compound & symmetry & system & method & G0W0-corrected r2SCAN minimum direct band gap [eV] & direct QP gap minus fundamental QP gap (G_0W_0 from r2SCAN) [eV] & observed \\
\hline
Hg2As3Br & C2/c & start: r²SCAN & G0W0@r2SCAN & 1.88 & 0.31 & - \\
SrGe(BO3)2 & R-3 & - & G0W0@r2SCAN & 8.09 & 0.32 & - \\
scheelite-type hafnium germanate & - & start: r²SCAN & G0W0@r2SCAN & 6.92 & 0.14 & - \\
RbLuMg2Se4 & R-3m & - & G0W0@r2SCAN & 4.02 & 0.03 & - \\
gamma-indium monoselenide & R3m & - & G0W0@r2SCAN & 1.57 & 0.00 & smallest direct gap 1.35 eV (rhombohedral) \\
magnesium hexafluorosilicate & P312 & - & G0W0@r2SCAN & 13.74 & 0.02 & - \\
Na2TiO3 & C2/c & - & G0W0@r2SCAN & 5.66 & 0.06 & - \\
TlSe-type thallium indium disulfide & I4/mcm & start: r²SCAN & G0W0@r2SCAN & 1.98 & 0.00 & TlInS2 (monoclinic layered, C2/c): smallest direct gap 2.28 eV (300 K, optical measurements) \\